Computed values

Crystal & Space group & System & experimental value & Theory & Result \\
\hline
MgScS2I & No. 119 & - & - & PBEsol & density ρ 3.294 g/cm3; mean nearest-neighbour distance 2.548 angstrom; length of lattice vector a 4.230 angstrom; unit-cell edge length c 14.67 angstrom; avg. NN distance at the S site (3 neighbors) 2.443 angstrom \\
Co6GeSi2 & No. 189 & - & - & PBE & density ρ 7.643 g/cm3; mean nearest-neighbour distance 2.295 angstrom; length of lattice vector a 5.858 angstrom; unit-cell edge length c 3.527 angstrom; first-shell ⟨d⟩ at the Co site 2.575 angstrom \\
Pb3SnO & No. 221 & - & - & PBEsol & density ρ 10.05 g/cm3; mean nearest-neighbour distance 2.706 angstrom; length of lattice vector a 4.999 angstrom; avg. NN distance at the Pb site (2 neighbors) 2.499 angstrom \\
LaScB2Se6 & R-3 & - & - & r2SCAN & density ρ 4.419 g/cm3; mean nearest-neighbour distance 2.135 angstrom; length of lattice vector a 6.478 angstrom; unit-cell edge length c 21.07 angstrom; first-shell ⟨d⟩ at the Se site 1.950 angstrom \\
BaSrBi4O12 & No. 10 & - & - & PBE & density ρ 6.611 g/cm3; mean nearest-neighbour distance 2.204 angstrom; length of lattice vector a 5.652 angstrom; unit-cell parameter b 9.824 angstrom; unit-cell edge length c 5.668 angstrom; lattice parameter β (conventional cell) 90.05 degrees \\
Sr2ScNbO6 & No. 25 & - & - & PBEsol & density ρ 5.146 g/cm3; mean nearest-neighbour distance 2.093 angstrom; length of lattice vector a 4.020 angstrom; unit-cell parameter b 8.070 angstrom; unit-cell edge length c 4.069 angstrom; avg. NN distance at the Sc site (5 neighbors) 2.042 angstrom \\
TaW2Co8Ni & No. 25 & - & - & PBE & density ρ 12.65 g/cm3; mean nearest-neighbour distance 2.527 angstrom; length of lattice vector a 3.585 angstrom; unit-cell parameter b 3.627 angstrom; unit-cell edge length c 10.89 angstrom; avg. NN distance at the W site (12 neighbors) 2.543 angstrom \\
GeC3 & No. 187 & - & - & PBE+D3(BJ) & density ρ 3.379 g/cm3; length of lattice vector a 2.957 angstrom; unit-cell edge length c 7.050 angstrom \\
Nb2O5 & No. 10 & - & density 4.55 g/cm³ (H-Nb2O5), a = 21.08, b = 3.83, c = 19.33 Å (298 K, powder X-ray diffraction, on the paper's own axes) & PBE & density ρ 4.519 g/cm3; mean nearest-neighbour distance 1.920 angstrom; length of lattice vector a 3.855 angstrom; unit-cell parameter b 3.859 angstrom; unit-cell edge length c 6.784 angstrom; lattice parameter β (conventional cell) 104.5 degrees \\
Fe2Co2Pd & No. 160 & - & - & r2SCAN & density ρ 9.033 g/cm3; mean nearest-neighbour distance 2.506 angstrom; length of lattice vector a 2.641 angstrom; unit-cell edge length c 30.66 angstrom; avg. NN distance at the Pd site (12 neighbors) 2.649 angstrom \\
HgCd2SeTe2 & No. 119 & - & - & PBE & density ρ 6.143 g/cm3; mean nearest-neighbour distance 2.790 angstrom; length of lattice vector a 4.601 angstrom; unit-cell edge length c 19.40 angstrom; avg. NN distance at the Cd site (4 neighbors) 2.788 angstrom \\
ZnCl2 & No. 166 & - & ZnCl2 (α, I-42d): density 2.91 g/cm³ & PBE+D3(BJ) & density ρ 3.528 g/cm3; mean nearest-neighbour distance 2.469 angstrom; length of lattice vector a 3.557 angstrom; unit-cell edge length c 17.57 angstrom; avg. NN distance at the Zn site (6 neighbors) 2.469 angstrom \\
NaAuS2 & No. 141 & - & - & PBEsol & density ρ 6.161 g/cm3; mean nearest-neighbour distance 2.438 angstrom; length of lattice vector a 5.348 angstrom; unit-cell edge length c 10.71 angstrom; avg. NN distance at the Au site (6 neighbors) 2.580 angstrom \\
In6PtGe2O9 & No. 225 & under biaxial strain of +1.5% in the (001) plane & - & PBE & density ρ 7.196 g/cm3; mean nearest-neighbour distance 2.056 angstrom; distance from oxygen to the closest atom in its first coordination shell 1.785 angstrom; first-shell O bond distance (max.) 2.663 angstrom; lattice strain Δd/d0 of the (001) planes -1.664 % \\
SrFe2TiO6 & No. 146 & - & - & PBEsol & density ρ 5.166 g/cm3; mean nearest-neighbour distance 1.981 angstrom; length of lattice vector a 5.230 angstrom; unit-cell edge length c 13.97 angstrom; avg. NN distance at the Sr site (9 neighbors) 2.656 angstrom \\
TlGaSeTe & No. 127 & - & - & PBE & density ρ 6.628 g/cm3; mean nearest-neighbour distance 2.725 angstrom; length of lattice vector a 8.453 angstrom; unit-cell edge length c 6.742 angstrom \\
HgZnTe2 & No. 115 & - & - & PBEsol & density ρ 6.993 g/cm3; mean nearest-neighbour distance 2.681 angstrom; length of lattice vector a 4.431 angstrom; unit-cell edge length c 6.303 angstrom; minimum nearest-neighbour distance for Hg 2.801 angstrom \\
CdSiN2 & P3m1 & - & - & PBE & density ρ 5.610 g/cm3; mean nearest-neighbour distance 1.845 angstrom; length of lattice vector a 3.153 angstrom; unit-cell edge length c 5.794 angstrom; avg. NN distance at the Cd site (4 neighbors) 2.208 angstrom \\
ScInN2 & P3m1 & - & - & PBE & density ρ 5.097 g/cm3; mean nearest-neighbour distance 2.132 angstrom; length of lattice vector a 3.565 angstrom; unit-cell edge length c 5.558 angstrom; avg. NN distance at the In site (4 neighbors) 2.183 angstrom \\
LiNbO3 & No. 161 & - & density 4.64 g/cm³ (trigonal 3m, single crystal), a = 5.148, c = 13.848 Å (powder XRD) & LDA & density ρ 4.839 g/cm3; mean nearest-neighbour distance 1.905 angstrom; length of lattice vector a 5.067 angstrom; unit-cell edge length c 13.69 angstrom; avg. NN distance at the Li site (6 neighbors) 2.109 angstrom \\
Ruddlesden-Popper Sr2SnO4 & No. 139 & - & a = 4.052, c = 12.58 Å (K2NiF4 type) & PBEsol & density ρ 5.734 g/cm3; mean nearest-neighbour distance 2.141 angstrom; length of lattice vector a 4.064 angstrom; unit-cell edge length c 12.56 angstrom; avg. NN distance at the Sn site (6 neighbors) 2.043 angstrom \\
YFe6Ga6 & Immm & - & - & LDA & density ρ 8.228 g/cm3; mean nearest-neighbour distance 2.489 angstrom; length of lattice vector a 4.904 angstrom; unit-cell parameter b 8.217 angstrom; unit-cell edge length c 8.437 angstrom; avg. NN distance at the Y site (20 neighbors) 3.054 angstrom \\
Cu4SnSiO8 & No. 216 & - & - & PBE & density ρ 5.783 g/cm3; mean nearest-neighbour distance 1.903 angstrom; length of lattice vector a 8.469 angstrom; avg. NN distance at the Cu site (6 neighbors) 2.119 angstrom \\
Au2CuClBr2 & P3m1 & - & - & PBE+D3(BJ) & density ρ 8.745 g/cm3; mean nearest-neighbour distance 2.684 angstrom; length of lattice vector a 3.716 angstrom; unit-cell edge length c 10.37 angstrom; avg. NN distance at the Au site (3 neighbors) 2.816 angstrom \\